{"compound": "Co₂NiSn", "space_group": "P4/mmm, tetragonal", "system": "cell parameters taken from Pd₂NiSn", "method": "r²SCAN", "remark": "doubtful", "lowest ω_opt(Γ) (< 0 if imaginary) [cm^-1]": 82.63}
{"compound": "Ag4WO5", "space_group": "I4/m", "system": "-1% biaxial strain in the (001) plane", "method": "HSE", "theoretical E_g (direct) [eV]": 0.726}
{"compound": "CsRbNa₄As₂", "space_group": "Pmm2, orthorhombic", "method": "GGA-PBEsol", "bulk modulus K [GPa]": 15}
{"compound": "SrIr₂Si₂", "space_group": "I4/mmm, tetragonal", "system": "under uniaxial strain of -3% in the [100] direction", "method": "GGA-PBEsol", "density of states N(E) averaged over approximately E_F ± 0.2 eV [states/eV per atom]": 0.294, "energy relative to the unstrained structure [meV/atom]": 11.61, "σ (uniaxial, tension positive) [GPa]": -6.925}
{"compound": "K₂AgAuSe₂", "space_group": "C2/m, monoclinic", "method": "r2SCAN+D3(BJ)", "m_h* (harmonic average over directions) [mₑ]": 0.799}
{"compound": "TiNb2Ir4Al", "space_group": "R-3m", "method": "GGA-PBEsol", "ΔE_f [eV per atom]": -0.56}
{"compound": "Rb₂NaCoH₆", "space_group": "P3̄m1, trigonal", "method": "GGA-PBEsol", "crystallographic density D_x [g/cc]": 2.631, "avg. NN distance r_NN [Å]": 1.872, "a [Å]": 5.883, "cell length c [Å]": 5.452, "mean distance between the cobalt site and the 6 closest atoms [Å]": 1.555}
{"compound": "Na4HgP2", "space_group": "R-3m", "method": "r²SCAN", "crystallographic density D_x [g/cc]": 3.234, "avg. NN distance r_NN [Å]": 2.688, "a [Å]": 4.970, "cell length c [Å]": 25.52, "mean distance between the mercury site and the 2 closest atoms [Å]": 2.392, "experiment": "a = 5.008, c = 25.447 Å (diffraction)"}